Simulation summary

With rev-vdW-DF2, we obtain for manganese selenide [P-3m1, #164] ((0001) in-plane biaxial strain of +2%) (remark: doubtful: it relaxed to a cell whose proportions differ from the given one's by over 8%) a volume per atom of 23.2 Å^3/atom. Measurements on unstrained MnSe (P63mc) find a volume of 24.70 Å³/atom (diffraction).
With GGA-PBEsol, we obtain for Pb3SnSe3Te [Amm2] (-2% biaxial strain in the (001) plane) a volume per atom of 28.3 Å^3/atom.
Calculations on Rb2LiRhF6 [Fm-3m, #225] with rSCAN yield a volume per atom of 13.9 Å^3/atom.
With r2SCAN+D3(BJ), we obtain for C26H26S2 [P-1, #2] (P = 4 GPa) a volume per atom of 7.6 Å^3/atom. In the lab, C26H26S2 (P-1) at ambient pressure shows a volume of 9.44 Å³/atom (120 K, diffraction).